Computed values

* TaNbC (space group P3m1, trigonal): PBEsol electronic density of states near the Fermi level (within about 0.4 eV) 0.388 states/eV per atom
* Ba2Ir3O8 (space group C2/m), N substituting for O (site 2 of 3), 1 in 16: HSE06 energy of substitution 2.66 eV
* Zr4RuRh (space group P4/mmm, tetragonal), (101) face, film 15.6 angstroms in thickness: PBEsol work function φ 3.10 eV
* ordered LaAl0.5Ga0.5 (space group Cmcm, orthorhombic): r²SCAN mean Ga–neighbor distance (2 nearest neighbors) 2.758 Å
* Ca2Au3InAl4 (space group P-4m2), Cd substituting for In, 1 in 4: PBEsol electronic density of states near the Fermi level (within about 0.4 eV) 0.417 states/eV per atom
* Y2GaSi2 (space group P4/mbm), neutral H interstitial, 30-atom cell: mBEEF electronic density of states near the Fermi level (within about 0.4 eV) 0.347 states/eV per atom
* La2Sn2O7 (space group Fd-3m, cubic), Y_{La}, 1 of 8 replaced: HSE06 energy of substitution -0.20 eV
* MgGa12 (space group Im-3, cubic), Ga_{Mg}[0], 52-site supercell: PBEsol (remark: doubtful: the cell's symmetry or starting geometry may have kept it from a lower structure) mean radial displacement of the defect's first coordination shell (positive outward) -0.006 Å, largest host-atom relaxation distance 0.009 Å
* NbV5 (space group P-3m1, trigonal), (10-10) face, film 7.4 angstroms in thickness: SOGGA work function φ 3.93 eV
* Y4ScSe7 (space group Cm, monoclinic), V_{Y}[0] (site 2 of 4), 36-atom cell, chemical potentials of the pure elements: vdW-DF2 (remark: doubtful: it includes the strain energy of another functional's geometry) formation energy E_f 1.94 eV
* alpha-Nb2C (space group Pnma, orthorhombic), Sc_{Nb} (site 2 of 2), 1 of 16 replaced: MACE-MPA-0 (machine-learned potential) energy of substitution 0.20 eV
* K2LiAlH6 (space group Fm-3m): HSE06 computed largest spacing between adjacent energy levels near the Fermi level 3.527 eV, computed occupied-unoccupied gap 3.527 eV
* Zn5S2SeTe2 (space group Cm): PET-MAD-S 1.6 (machine-learned potential) Hill-averaged shear modulus G_H 29.16 GPa, Young's modulus E in the Hill approximation 75.03 GPa, ν (Hill average) 0.286, longitudinal wave speed c_L in a polycrystal 4.361 km/s, polycrystalline transverse sound velocity 2.386 km/s, Debye characteristic temperature from elastic data 276.5 K
* Ag2Te2Se (space group P-1), Mn substituting for Ag (next to 3 Ag and 5 Te), 1 in 12: r²SCAN (remark: doubtful: it includes the strain energy of another functional's geometry) energy of substitution -1.17 eV
* La2NiTiO6 (space group P21/c), (010) surface, 5.5 Å film: WC largest single-site spin moment (m_max) 1.522 Bohr magnetons
* cubic V3Si: r²SCAN+SOC mean atomic volume 12.8 Å³/atom [expt.: volume = 13.24 Å³/atom (diffraction)]
* Ba6PtAs2 (space group C2/m, monoclinic): PBEsol bulk modulus 13 GPa
* Sc6NiZn5 (space group Cmmm): PBEsol mean atomic volume 17.5 Å³/atom
* TiNiCu2, (010)-oriented slab, thickness t ≈ 8 Å (ordered-cell indices): r²SCAN electronic density of states near the Fermi level (within about 0.2 eV) 0.698 states/eV per atom
* ordered Ba2.5Ca0.5Mg2 (space group P4/mmm, tetragonal), (101) face, film 12.7 angstroms in thickness: MS0 (remark: doubtful: it includes the strain energy of another functional's geometry) specific surface energy 0.46 J m⁻²
* CuAl6 (space group I4/mmm, tetragonal), (101) face, film 8.4 angstroms in thickness: r²SCAN work function φ 3.91 eV
* Ca4IrO6 (space group R-3c, rhombohedral), Sb_{Ca} (8-fold site), 1 of 16 replaced: r²SCAN a 9.343 Å, unit-cell edge length c 11.12 Å, average distance from the impurity site to the 8 nearest atoms 2.517 Å, lattice volume change on a per-atom basis 0.677 %
* rock-salt CaO (space group Fm-3m), Re substituting for Ca, 1 in 16: rev-vdW-DF2 M_tot per cell 1 Bohr magnetons, largest single-site spin moment (m_max) 0.835 Bohr magnetons
* La2NiAl4Ge2 (space group I4/mmm, tetragonal), (100) face, film 4.2 angstroms in thickness: r²SCAN specific surface energy 1.16 J m⁻²